Computed values

## YScHf2P4 [No. 10], Sb substituting for P (next to 3 Hf, 1 Sc and 2 Y), sublattice concentration 1/16
r2SCAN results
unit-cell edge length a: 6.574 Å
b: 3.804 Å
unit cell dimension c: 6.633 Å
mean dopant-site bond length (CN = 6): 2.845 Å
change in cell volume per atom: 2.109 %

## Ag7Cu2 [C2/m]
r2SCAN results
unit-cell edge length a: 4.105 Å
b: 4.105 Å
unit cell dimension c: 17.23 Å

## Pb3CdSnTe5 [Cm], Bi substituting for Pb (site 2 of 3), 1 in 9
PBEsol results
unit-cell edge length a: 7.663 Å
b: 4.497 Å
unit cell dimension c: 18.53 Å
mean dopant-site bond length (CN = 6): 3.158 Å
change in cell volume per atom: 0.020 %

## rock salt stannous telluride [No. 225], Ti substituting for Sn, sublattice concentration 1/16
r2SCAN results
unit-cell edge length a: 6.336 Å
mean dopant-site bond length (CN = 6): 3.006 Å
change in cell volume per atom: -1.625 %

## Hf2Si [I4/mcm], Cu substituting for Hf, 1 in 16
r2SCAN results
unit-cell edge length a: 6.514 Å
unit cell dimension c: 5.173 Å
mean dopant-site bond length (CN = 15): 3.149 Å
change in cell volume per atom: -1.291 %

## Cr3Co5 [No. 65]
r2SCAN results
remark: doubtful
unit-cell edge length a: 7.010 Å
b: 7.460 Å
unit cell dimension c: 3.554 Å
ρ_calc: 8.052 g/cc
mean distance to the closest neighbouring atom: 2.489 Å
average distance from Cr to its 12 nearest neighbors: 2.550 Å

## ZrAu2Al [No. 194]
r2SCAN results
unit-cell edge length a: 4.422 Å
unit cell dimension c: 8.726 Å
ρ_calc: 11.51 g/cc
mean distance to the closest neighbouring atom: 2.730 Å
separation of the closest pair of atoms: 2.669 Å

## PdCu5 [Cmmm], Cd substituting for Cu (site 1 of 3), 1 in 30
r2SCAN results
unit-cell edge length a: 3.729 Å
b: 10.73 Å
unit cell dimension c: 3.684 Å
mean dopant-site bond length (CN = 12): 2.673 Å
change in cell volume per atom: 1.841 %

## Sr2CaLaIr [No. 123], Au substituting for Ir, sublattice concentration 1/6
r2SCAN results
unit-cell edge length a: 6.092 Å
unit cell dimension c: 5.569 Å
mean dopant-site bond length (CN = 6): 3.081 Å
change in cell volume per atom: 2.037 %

## 15R-zinc monosulfide [No. 160], Sb substituting for Zn (site 2 of 5), x_Sb = 20%
r2SCAN results
unit-cell edge length a: 3.771 Å
unit cell dimension c: 51.39 Å
mean dopant-site bond length (CN = 4): 2.795 Å
change in cell volume per atom: 7.718 %

## scandium orthotantalate [No. 14], N substituting for O (next to 1 Sc and 2 Ta), sublattice concentration 1/24
r2SCAN results
unit-cell edge length a: 5.727 Å
b: 4.791 Å
unit cell dimension c: 5.710 Å
mean dopant-site bond length (CN = 3): 2.106 Å
change in cell volume per atom: 0.590 %

## SrPdAl3, thin film exposing the (100) face, film thickness ~13 Å
PBEsol results
unit-cell edge length a: 4.329 Å
b: 10.94 Å
mean distance to the closest neighbouring atom: 2.658 Å
geometric thickness (center to center of the outermost atoms): 11.06 Å

## L12 VRh3, Cr substituting for vanadium, sublattice concentration 1/8
PBEsol results
unit-cell edge length a: 3.753 Å
mean dopant-site bond length (CN = 12): 2.649 Å
change in cell volume per atom: -0.159 %

## SrMgTiPt2 [I-4m2], Ca substituting for Mg, 1 in 5
r2SCAN results
unit-cell edge length a: 4.334 Å
unit cell dimension c: 11.48 Å
mean dopant-site bond length (CN = 4): 2.713 Å
change in cell volume per atom: 2.044 %

## Hf2Zr3N4 [No. 164]
r2SCAN results
unit-cell edge length a: 3.229 Å
unit cell dimension c: 13.19 Å

## TiPdGe [No. 189], Hf substituting for Ti, x_Hf = 16.7%
r2SCAN results
unit-cell edge length a: 6.624 Å
unit cell dimension c: 3.742 Å
mean dopant-site bond length (CN = 11): 2.888 Å
change in cell volume per atom: 1.332 %

## cadmium metastannate [No. 11], Bi substituting for Sn, sublattice concentration 1/6
r2SCAN results
unit-cell edge length a: 5.861 Å
b: 3.308 Å
unit cell dimension c: 8.368 Å
mean dopant-site bond length (CN = 6): 2.237 Å
change in cell volume per atom: 2.392 %

## HfNi9Si2 [No. 123]
r2SCAN results
unit-cell edge length a: 3.571 Å
unit cell dimension c: 10.47 Å

## NaC2O2 [P21/c]
HSE06 results
unit-cell edge length a: 3.519 Å
b: 6.868 Å
unit cell dimension c: 10.41 Å
lattice parameter β (conventional cell): 92.28 deg
observed: a = 3.493, b = 6.815, c = 10.352 Å (295 K, X-ray powder diffraction, on the paper's own axes)

## ordered Sn0.2Ge0.4Si0.4 [No. 44]
r2SCAN results
unit-cell edge length a: 4.063 Å
b: 4.067 Å
unit cell dimension c: 28.90 Å

## tricopper silicide [No. 12], Bi substituting for Si, sublattice concentration 1/8
r2SCAN results
unit-cell edge length a: 5.186 Å
b: 5.166 Å
unit cell dimension c: 7.706 Å
mean dopant-site bond length (CN = 12): 2.731 Å
change in cell volume per atom: 4.726 %

## CoAuCu4Sn6 [C2/m]
r2SCAN results
unit-cell edge length a: 12.54 Å
b: 4.119 Å
unit cell dimension c: 8.764 Å
ρ_calc: 8.965 g/cc
mean distance to the closest neighbouring atom: 2.549 Å
lattice parameter β (conventional cell): 90.58 deg

## Fe2PtNi [No. 139], Al substituting for Fe, sublattice concentration 1/16
PBEsol results
unit-cell edge length a: 3.641 Å
unit cell dimension c: 7.338 Å
mean dopant-site bond length (CN = 12): 2.606 Å
change in cell volume per atom: 0.280 %

## chalcopyrite cadmium silicon diarsenide [No. 122]
r2SCAN results
unit-cell edge length a: 5.924 Å
unit cell dimension c: 10.93 Å
observed: a = 5.884, c = 10.882 Å (chalcopyrite, 298 K)